Calculated properties

Task: estimate the GGA-PBE result for L10 TiGa.
Answer: cell volume per atom 15.8 Å³/atom

Q: What does PW91 give for 4H-carborundum (P6$_3$mc, No. 186) (+2.4% uniaxial strain along [1-100])?
A: The total energy per atom referenced to zero strain is 8.405 meV/atom and the stress along the uniaxial loading direction (positive for tension) is 10.77 GPa.

Q: What does GGA-PBE give for orthorhombic Cs$_2$PbMgBr$_6$ (Pmm2, No. 25)?
A: The E$_{form}$ is -1.77 eV atom⁻¹.

Task: estimate the r²SCAN result for tetragonal KNa$_2$AuO$_2$ (I4mm, No. 107).
Answer: stiffness matrix element C11 77.42 GPa, stiffness matrix element C12 16.74 GPa, stiffness matrix element C13 37.36 GPa, stiffness matrix element C33 61.78 GPa and stiffness matrix element C44 -2.17 GPa

Task: estimate the GGA-PBE result for monoclinic GST225 (Cm, No. 8) (+2% uniaxial strain along [001]).
Answer: distance from Ge to its farthest first-shell neighbor 3.443 Å and average transverse strain -0.328 %

Task: estimate the GFN1-xTB (tight binding) result for trigonal SnSi$_5$C$_6$ (P3m1, No. 156) (+2.4% biaxial strain in the (0001) plane).
Answer: directional harmonic mean hole mass ⟨1/m$_h$*⟩⁻¹ 3.784 m0, total energy per atom referenced to zero strain 19.46 meV/atom and mean biaxial stress (tension positive) 10.73 GPa

Q: What does LAK give for cubic tetrairon mononitride (Pm-3m, No. 221) (no spin)?
A: The cell volume per atom is 10.0 Å³/atom.
When Fe4N (P-43m) is measured, the volume is 10.89 Å³/atom (diffraction).

Task: estimate the GGA-PBEsol result for trigonal NbTa$_2$ (P-3m1, No. 164).
Answer: min. optical phonon freq. at Γ (imag. as negative) 96.56 cm⁻¹

Q: What does LDA give for Sn2SiGe3 (P3m1)?
A: The cell volume per atom is 25.4 Å³/atom.

Q: What does GGA-PBEsol give for orthorhombic Ga$_2$HfZrP$_4$F$_2$ (Imm2, No. 44) (at 6 GPa)?
A: The cell volume per atom is 17.6 Å³/atom.

Task: estimate the GGA-PBE result for orthorhombic Cd$_2$Sn$_2$S$_3$Te (Pmmm, No. 47) (at 3 GPa).
Answer: cell volume per atom 23.6 Å³/atom

Task: estimate the optB88-vdW result for orthorhombic germanous oxide (Cmce, No. 64).
Answer: electron effective mass 0.40 m0